Task: estimate the r2SCAN result for MgScSe2 (P4/mmm).
Answer: atomic volume 20.6 Å^3/atom

Task: estimate the r2SCAN result for FeGa$_{6}$Ru (#31).
Answer: atomic volume 16.5 Å^3/atom

Task: estimate the SevenNet-l3i5 (machine-learned potential) result for AlC$_{4}$Hf$_{2}$Ta (#47).
Answer: atomic volume 11.6 Å^3/atom

Task: estimate the SevenNet-0 (machine-learned potential) result for AgF$_{6}$GaSn (#149) (ε$_{biax}$ = -2% in the (11$\bar{2}$0) plane).
Answer: atomic volume 15.8 Å^3/atom

Task: estimate the HSE06 result for NiGe2 (Pnnm).
Answer: atomic volume 15.2 Å^3/atom

Q: What does SCAN give for Mg2ZnP2 (P3m1)?
A: The atomic volume is 18.2 Å^3/atom.

Task: estimate the PBEsol result for GeSi$_{3}$ (#187).
Answer: atomic volume 20.6 Å^3/atom

Q: What does PBEsol give for CGePb$_{2}$ (#115)?
A: The atomic volume is 24.6 Å^3/atom.

Task: estimate the PBEsol result for Hf$_{2}$N$_{6}$Ti$_{3}$Zr (#12) (ε_[100] = +1.6%, uniaxial).
Answer: atomic volume 10.5 Å^3/atom

Q: What does PBEsol give for AlAs$_{2}$B$_{5}$P$_{4}$ (#156)?
A: The atomic volume is 13.5 Å^3/atom.

Q: What does HISS give for ZnMoO4 (P21/c)?
A: The atomic volume is 25.8 Å^3/atom.
Experiment gives ZnMoO4 (P-1) a volume of 14.27 Å³/atom (diffraction).

Task: estimate the r2SCAN+D3(BJ) result for BaBrI (#216).
Answer: atomic volume 42.6 Å^3/atom